rubidium hexafluoridobromate(V) (RbBrF6) [No. 166], +1.5% biaxial strain in the (10-10) plane
functional: TM
calculated band-gap energy: 3.76 eV

Rh5Mg [No. 65]
functional: SCAN+rVV10
calculated band-gap energy: 0.00 eV

VCuN [No. 129], at 12 GPa
functional: LDA
calculated band-gap energy: 0.00 eV

Ni3Sn [No. 139], -3% biaxial strain in the (110) plane
functional: SOGGA
calculated band-gap energy: 0.00 eV
measured: unstrained Ni3Sn (P63/mmc): band gap 0 eV (a metal, no gap)